Cs2SnAs2 (Ibam): theory against experiment

Volume
- lab: 39.40 Å³/atom (diffraction)
- calculated, HSE: 40.68 Å³/atom
- calculated, the RPA on the volume (on PBEsol's orbitals): 39.55 Å³/atom
- calculated, r²SCAN: 40.55 Å³/atom
- calculated, HSEsol: 38.82 Å³/atom
- calculated, r²SCANh: 40.32 Å³/atom
- calculated, r²SCAN+rVV10: 39.26 Å³/atom
- calculated, GGA-PBEsol: 39.04 Å³/atom
- calculated, GGA-PBE: 41.71 Å³/atom
- calculated, AFQMC on the volume (with the RPA's size correction and r²SCAN+rVV10's curve): 39.31 Å³/atom
- calculated, PET-MAD-S 1.6 (machine-learned potential): 40.71 Å³/atom